zinc selenide (ZnSe), at 2 GPa by PBE → volume per atom 22.8 Å³ per atom; vs measured: ZnSe (F-43m) at ambient pressure: volume = 22.76 Å³/atom (diffraction)
zirconium vanadium carbide ZrVC₂ (No. 160), on the lattice of ZrSiC2 by LDA → electronic density of states near the Fermi level (within about 0.2 eV) 0.624 states/eV per atom, Fermi-surface average of vF 2.650 10⁵ m/s
cassiterite (tin dioxide), -1.6% biaxial strain in the (001) plane by LDA → direction-averaged hole mass mh (harmonic mean) 1.412 m0, strain energy 6.141 meV/atom, avg. in-plane stress (+ = tension) -5.360 GPa
L10 NiCu by LDA → Fermi-surface average of vF 2.975 10⁵ m/s, direction-averaged Drude plasma frequency 5.890 eV, basal-plane Drude plasma energy ħω_p 6.154 eV, ħω_p,c 5.324 eV, (ρλ)_avg over directions 6.642 10⁻¹⁶ Ω m², resistivity–mean free path product in the basal plane 5.893 10⁻¹⁶ Ω m²
alpha-LiAlO2 (R-3m), -4.5% uniaxial strain along [0001] by HSE06@PBE → calculated Eg^dir 8.450 eV
lithium copper silicide LiCu₂Si (No. 225), on the lattice of LiCu2Ge by r2SCAN → electronic density of states near the Fermi level (within about 0.2 eV) 0.227 states/eV per atom, Fermi-surface average of vF 10.73 10⁵ m/s
Ca₃NSb (No. 221) by LAK → volume per atom 23.3 Å³ per atom; vs measured: volume = 22.87 Å³/atom (diffraction)
hcp magnesium, -1.5% biaxial strain in the (0001) plane by MEAM (force field) → strain energy 2.621 meV/atom, avg. in-plane stress (+ = tension) -1.251 GPa